Q: What does vdW-DF give for ordered Sn$_{0.25}$Ge$_{0.75}$Se$_2$ (P$\bar{4}$, No. 81) (remark: doubtful: it includes the strain energy of another functional's geometry)?
A: The energy of formation is -0.20 eV per atom.

Q: What does PET-OMat-S (machine-learned potential) give for NbFe$_4$ (I4/mmm, No. 139)?
A: The energy of formation is 0.00 eV per atom.

Q: What does GFN1-xTB (tight binding) give for ordered Si$_{0.5}$Ge$_{0.5}$ (P$\bar{6}$m2, No. 187)?
A: The volume is 23.2 Å³ per atom.

Q: What does LDA give for corundum-type vanadium(III) oxide (R$\bar{3}$c, No. 167) (+2.4% uniaxial deformation along [0001])?
A: The density of states within about 0.2 eV of the Fermi level is 0.630 states/eV per atom, the spin polarisation near the Fermi level is 53.10 % and the largest spin moment on one atom is 1.269 μB.
In the lab, unstrained V2O3 (R-3c) shows an ordered moment of 1.2 μB (for V).

Task: estimate the AM05 result for FrAlO$_2$ (Fd$\bar{3}$m, No. 227).
Answer: mean electron mass 0.27 electron masses

Task: estimate the OFR2 result for NiAuIn (Imma).
Answer: calculated band gap 0.00 eV

Task: estimate the LDA result for YScGe2 (Amm2).
Answer: volume 19.8 Å³ per atom

Q: What does HSE06 give for AlB2-type chromium diboride ((11$\bar{2}$0)-plane biaxial strain: +0.75%)?
A: The density of states within about 0.2 eV of the Fermi level is 0.173 states/eV per atom, the spin polarisation near the Fermi level is 5.24 %, the largest spin moment on one atom is 2.499 μB, the energy relative to the unstrained cell is 1.492 meV/atom and the mean in-plane stress, positive in tension is 4.264 GPa.
In experiments on unstrained CrB2 (hexagonal C32 (AlB2-type), P6/mmm), the ordered moment is 0.5 μB (single crystal, for Cr, neutron scattering).

Q: What does r2SCAN give for EuCuGe$_3$ (I4mm, No. 107)?
A: The lowest optical phonon at the zone centre (negative if imaginary) is 80.71 cm⁻¹.

Q: What does PET-OMAD-S (machine-learned potential) give for CaTiO$_3$ (calcium titanium oxide) (R$\bar{3}$, No. 148)?
A: The elastic constant C44 is 58.04 GPa, the highest zone-centre vibration of the computed cell is 681.1 cm⁻¹, the Poisson's ratio (Hill average) is 0.310, the longitudinal speed of sound in a polycrystal is 7.697 km/s, the transverse speed of sound in a polycrystal is 4.036 km/s and the elastic Debye temperature is 588.4 K.
As measured, CaTiO3 (Pnma) has a Debye temperature of 750 K. As measured, CaTiO3 (orthorhombic, Pnma) has a longitudinal speed of sound of 8.84 km/s (polycrystal) and a transverse speed of sound of 5.07 km/s (polycrystal). As measured, CaTiO3 (perovskite, Pnma) has a Poisson's ratio of 0.25.

Task: estimate the PBEsol result for Sr$_2$ScSbO$_6$ (Fm$\bar{3}$m, No. 225).
Answer: energy of formation -2.76 eV per atom

Task: estimate the r2SCAN result for Al$_2$O$_3$ (aluminum oxide) (C2/m, No. 12).
Answer: mean distance from the Al site to its first shell of neighbours 1.997 Å

Task: estimate the r2SCAN+SOC result for B4N2PAs (P3m1).
Answer: energy of formation -0.14 eV per atom

Q: What does r2SCAN+D3(BJ)-ATM+SOC give for GaGe$_2$Sb (I$\bar{4}$2d, No. 122) (under 1.5 GPa) (remark: doubtful: the gap is so narrow that the bands may be crossed or inverted)?
A: The calculated smallest direct gap is 0.025 eV.

Task: estimate the r2SCAN result for NbRuPt$_2$ (P4/mmm, No. 123).
Answer: volume 15.1 Å³ per atom

Task: estimate the r2SCAN result for MgCuGaSe$_3$ (Cm, No. 8).
Answer: mean electron mass 0.13 electron masses

Task: estimate the LDA (VWN) result for In7SnPb (P312) (remark: doubtful: it includes the strain energy of another functional's geometry).
Answer: energy of mixing from In7Sn2 and In7Pb2 in the P-31m structure 1.282 meV/atom

Task: estimate the EAM (force field) result for CuPtAg4 (C2/m).
Answer: volume 15.5 Å³ per atom

Q: What does PBEsol give for Sb$_4$AlNAs$_4$ (I$\bar{4}$, No. 82) (+0.5% uniaxial deformation along [110])?
A: The density of states within about 0.2 eV of the Fermi level is 0.199 states/eV per atom, the energy relative to the unstrained cell is 0.050 meV/atom and the uniaxial stress, positive in tension is 0.160 GPa.

Q: What does PBEsol give for BePbSn2Te4 (P2/m)?
A: The volume is 28.6 Å³ per atom.

Q: What does LAK give for antiperovskite Co$_3$CuN?
A: The volume is 11.0 Å³ per atom.

Task: estimate the CAM-B3LYP+SOC result for ordered In$_{0.25}$Al$_{0.75}$P$_{0.25}$Sb$_{0.75}$ (R3m, No. 160).
Answer: calculated smallest direct gap 3.646 eV

Task: estimate the PBEsol result for Ag$_2$HgPbTe$_4$ (I$\bar{4}$2m, No. 121).
Answer: density of states within about 0.2 eV of the Fermi level 0.288 states/eV per atom, shear modulus (Hill average) 11.07 GPa, Young's modulus (Hill average) 30.59 GPa, elastic constant C11 52.97 GPa, elastic constant C12 39.12 GPa and elastic constant C13 38.91 GPa

Task: estimate the r2SCAN result for ordered TiPtGe$_{0.5}$Sn$_{0.5}$ (R3m, No. 160).
Answer: static permittivity 23.5